Computed values

revPBE predicts that N5 Sb3 (space group Cmcm, #63) has a lowest optical phonon at the zone centre (negative if imaginary) of 68.26 cm⁻¹.
r2SCAN meta-GGA gives Ga1 Ge1 O7 Sc1 Si1 (space group P1, #1) a lowest optical phonon at the zone centre (negative if imaginary) of 124.3 cm⁻¹, a mean electronic relative permittivity of 3.445 and a long-wavelength refractive index (mean over directions) of 1.856.
CHGNet 0.3.0 (machine-learned potential) gives CSi3 (space group P3m1) a lowest optical phonon at the zone centre (negative if imaginary) of 137.6 cm⁻¹.
SevenNet-l3i5 (machine-learned potential) predicts that Co1 Ir1 Ni2 Si8 (space group P2/m, #10) has a lowest optical phonon at the zone centre (negative if imaginary) of 59.01 cm⁻¹.
PET-OMat-S (machine-learned potential) gives TaNbP2 (space group P3m1) a lowest optical phonon at the zone centre (negative if imaginary) of -69.70 cm⁻¹.
PET-MAD-S 1.6+D3(BJ) (machine-learned potential) gives trigonal tellurium (under biaxial strain of +1.6% in the (0001) plane, other dimensions fixed) a lowest optical phonon at the zone centre (negative if imaginary) of 85.15 cm⁻¹.
MACE-MPA-0 (machine-learned potential) predicts that C1 Li2 S3 (space group P6₃/mcm, #193) has a lowest optical phonon at the zone centre (negative if imaginary) of 52.96 cm⁻¹.
GGA-PBEsol gives magnesium germanium nitride (space group P3m1, #156) (+1.5% strain applied along the [0001] axis) a lowest optical phonon at the zone centre (negative if imaginary) of 153.6 cm⁻¹.
GGA-PBEsol gives RbCl (space group Pm-3m) (+1.2% uniaxial strain along [110]) a lowest optical phonon at the zone centre (negative if imaginary) of 93.79 cm⁻¹ and a mean electronic relative permittivity of 2.744. In experiments on unstrained RbCl (Fm-3m), the electronic permittivity is 2.2.
r2SCAN+rVV10 gives thortveitite-type In2Ge2O7 (space group C2/m) (+1% uniaxial strain along [001]) a lowest optical phonon at the zone centre (negative if imaginary) of -35.95 cm⁻¹.
PET-OMat-S (machine-learned potential) predicts that Ge2 Se1 Sn1 Te2 (space group P3̄m1, #164) has a lowest optical phonon at the zone centre (negative if imaginary) of -85.00 cm⁻¹.
PET-MAD-S 1.6 (machine-learned potential) predicts that ordered In₀.₅Ga₀.₅As₀.₅Sb₀.₅ (space group Pmm2, #25) (under biaxial strain of +3% in the (001) plane, other dimensions fixed) has a lowest optical phonon at the zone centre (negative if imaginary) of 60.47 cm⁻¹.